Simulation summary

When tetragonal Hg3S2Te (space group I-4m2, #119) is calculated with Stillinger-Weber (force field), the isotropic shear modulus μ (Hill approximation) is 17.86 GPa, the Hill Young's modulus E_H is 48.44 GPa, the C11 is 75.04 GPa, the C12 is 40.66 GPa, the C13 is 49.17 GPa and the C33 is 77.48 GPa.

When BaScO2F (space group P4/mmm) is calculated with r2SCAN0+SOC, the calculated band-gap energy is 5.9 eV.

We ran PBEsol on defect chalcopyrite Al2HgTe4 and found that its hole conductivity effective mass (directional harmonic mean) is 0.235 m_0, its isotropic shear modulus μ (Hill approximation) is 17.39 GPa, its Hill Young's modulus E_H is 43.81 GPa, its C11 is 44.88 GPa and its C12 is 19.41 GPa.

We ran PET-OMat-S (machine-learned potential) on Ba2CaPbSe4 (space group P2/m) and found that its formation energy is -1.6 eV atom⁻¹.

We ran HSE06 on In2Ga5Sb7 (space group R3m) and found that its calculated band-gap energy is 0.3 eV.

When orthorhombic LaPdPtY (space group Amm2, #38) is calculated with PBEsol, the Poisson's ratio (Voigt–Reuss–Hill average) is 0.359, the v_L (polycrystal) is 3.688 km/s, the polycrystalline shear wave velocity is 1.730 km/s and the Debye temperature from elastic constants is 204.1 K.

When HfAsP (space group P4/nmm) is calculated with PET-OMat-S (machine-learned potential), the lowest zone-center optical phonon frequency (negative if imaginary) is 59.70 cm⁻¹.

When tetragonal AuBa2O4Sc (space group P4/mmm, #123) is calculated with r2SCAN, the lowest zone-center optical phonon frequency (negative if imaginary) is 71.05 cm⁻¹, the ⟨ε_∞⟩ is 4.515, the directionally averaged long-wavelength refractive index is 2.125 and the refractive index difference n_e − n_o is 0.131.

We ran r2SCAN+rVV10 on monoclinic Lu2O5Ti (space group C2/c, #15) and found that its mean atomic volume is 12 Å³ per atom.

When trigonal AlIn2NSb2 (space group P3m1, #156) is calculated with PBEsol, the B_0 is 55 GPa.

When Cd5SSe4 (space group I-4m2) is calculated with r2SCAN+D3(BJ)-ATM, the formation energy is -0.8 eV atom⁻¹.

When orthorhombic CuGaSTe (space group I212121, #24) is calculated with PBEsol, the calculated minimum direct band gap is 0.268 eV.

We ran CHGNet 0.3.0 (machine-learned potential) on Cr3Ge (space group Pm-3n) (-3% biaxial strain in the (111) plane) and found that its E_strain is 13.89 meV atom⁻¹ and its mean biaxial stress (tension positive) is -6.192 GPa.

We ran MS-PBEl on rhombohedral Mn3Si2W3 (space group R32, #155) and found that its mean atomic volume is 13 Å³ per atom.

We ran r2SCAN on iridarsenite (iridium diarsenide) and found that its mean atomic volume is 18 Å³ per atom. Experiment gives IrAs2 (P21/c) a volume of 17.34 Å³/atom (diffraction).

When NaOsF6 (space group R-3m) is calculated with HSE12, the conduction-band effective mass is 5.88 m_0.

We ran PBEsol+D4 on trigonal CsHNaP (space group P3m1, #156) (at 3 GPa) and found that its calculated minimum direct band gap is 1.938 eV.

When monoclinic Ir5Ta (space group C2/m, #12) is calculated with r2SCAN, the mean atomic volume is 15 Å³ per atom.

We ran HSE12 on monoclinic aluminium orthovanadate (space group C2/m, #12) and found that its isotropic shear modulus μ (Hill approximation) is 88.11 GPa, its Hill Young's modulus E_H is 225.3 GPa, its Poisson's ratio (Voigt–Reuss–Hill average) is 0.278, its v_L (polycrystal) is 8.753 km/s, its polycrystalline shear wave velocity is 4.851 km/s and its Debye temperature from elastic constants is 735.0 K.

We ran r2SCAN on orthorhombic Ge2NiPd (space group Pmc21, #26) and found that its density of states N(E) averaged over approximately E_F ± 0.2 eV is 0.295 states/eV per atom.

When orthorhombic BrClIRb3 (space group Imm2, #44) is calculated with PBEsol, the frequency of the highest optical mode at Γ in the computed cell is 118.5 cm⁻¹ and the Rb3ClBr2–Rb3ClI2 mixing energy (Immm endmembers as reference) is 5.105 meV atom⁻¹.

We ran r2SCAN on rhombohedral molybdenum diboride (at 10 GPa) and found that its a-axis lattice constant is 2.979 Å, its c-axis lattice parameter is 20.71 Å, its ρ is 7.357 g/cm3, its average nearest-neighbor distance is 1.915 Å, its shortest center-to-vertex distance in the B coordination polyhedron is 1.721 Å and its longest B–X distance (X = first-shell neighbor) is 1.829 Å. In the lab, MoB2 (R-3m) at ambient pressure shows a = 3.012, c = 20.94 Å (powder XRD). In the lab, MoB2 (rhomb, R-3m) at ambient pressure shows a density of 7.12 g/cm³.

We ran HISS on orthorhombic NiRhSr (space group Imma, #74) (on the lattice of CaRhNi) and found that its density of states N(E) averaged over approximately E_F ± 0.2 eV is 0.416 states/eV per atom.

When orthorhombic IrMo2Pd5 (space group Amm2, #38) (+2.25% shear strain between [100] and [001]) is calculated with PBEsol, the lowest zone-center optical phonon frequency (negative if imaginary) is 80.46 cm⁻¹.

When tetragonal AuInSn2 (space group P4/mmm, #123) is calculated with PBEsol, the B_0 is 57 GPa.

We ran r2SCAN+rVV10 on monoclinic AgAu2Zn (space group C2/m, #12) and found that its calculated band-gap energy is 0.0 eV.

When trigonal BaHMgP (space group P3m1, #156) is calculated with PET-OMat-S (machine-learned potential) (remark: without LO-TO splitting), the highest-frequency Γ mode without LO–TO splitting is 908 cm⁻¹.

When tetragonal Au2Si2Y (space group I4/mmm, #139) (on the lattice of YFe2Si2) is calculated with r2SCAN, the lowest zone-center optical phonon frequency (negative if imaginary) is 101.0 cm⁻¹.

We ran MACE-MPA-0 (machine-learned potential) on tetragonal AgCu8 (space group I4/mmm, #139) and found that its lowest zone-center optical phonon frequency (negative if imaginary) is 110.2 cm⁻¹.

We ran r2SCAN+SOC on TaV2 (space group I4/mmm) and found that its mean atomic volume is 15 Å³ per atom. In experiments on TaV2 (Fd-3m), the volume is 15.29 Å³/atom (diffraction).

When rhombohedral ordered Sc0.5In0.5N (space group R3m, #160) (+0.75% uniaxial strain along [0001]) is calculated with r2SCAN, the average strain perpendicular to the loading direction is -0.192 %.

We ran GFN1-xTB (tight binding) on rhombohedral ordered Al0.6Ga0.4As (space group R3m, #160) and found that its isotropic shear modulus μ (Hill approximation) is 28.94 GPa, its Hill Young's modulus E_H is 75.19 GPa, its C11 is 107.7 GPa, its C12 is 43.47 GPa, its C13 is 36.59 GPa and its C33 is 112.7 GPa.